First-principles data

Q: What does HSE06+D3 give for Be3I4Br2 [Pna21]?
A: The volume is 30.4 Å³ per atom.

Task: estimate the DFT (r2SCAN) result for BaC [#12].
Answer: volume 34.7 Å³ per atom

Task: estimate the r2SCAN+rVV10 result for GeNbCl$_6$F$_2$ [#12].
Answer: volume 24.8 Å³ per atom

Q: What does DFT (r2SCAN) give for Si$_2$C (disilicon carbide) [#138]?
A: The volume is 14.0 Å³ per atom.

Task: estimate the hybrid DFT (HSE06) result for Cu$_2$ZnSnSeS$_3$ [#1].
Answer: volume 21.0 Å³ per atom

Q: What does DFT (r2SCAN) give for Pt$_2$HgSb [#57]?
A: The volume is 20.6 Å³ per atom.

Q: What does DFT-PBEsol give for Sc$_2$Mg$_{14}$N$_3$ [#164]?
A: The volume is 18.9 Å³ per atom.

Q: What does DFT (r2SCAN) give for Na$_2$ZnPbSn$_4$ [#9]?
A: The volume is 29.0 Å³ per atom.

Q: What does DFT-PBEsol give for Tc2OsC [P-6m2]?
A: The volume is 11.8 Å³ per atom.

Task: estimate the DFT (r2SCAN) result for Sc$_2$CuN [#129].
Answer: volume 14.2 Å³ per atom

Q: What does DFT (r2SCAN) give for PaRuGe [#62]?
A: The volume is 19.2 Å³ per atom.

Q: What does DFT (r2SCAN) give for SrInGaO$_4$ [#62]?
A: The volume is 12.1 Å³ per atom.

Task: estimate the r2SCAN+rVV10 result for TlGaAl2As4 [I-4].
Answer: volume 24.2 Å³ per atom

Task: estimate the r2SCAN+U result for Tl3VO5 [P4/nmm].
Answer: volume 17.6 Å³ per atom

Q: What does HSEsol give for LiBiO$_2$ [#31]?
A: The volume is 14.2 Å³ per atom.
Experimentally, LiBiO2 (Ibam) has a volume of 14.51 Å³/atom (diffraction).

Q: What does r2SCAN+rVV10 give for SiAs$_4$S$_8$ [#82]?
A: The volume is 26.1 Å³ per atom.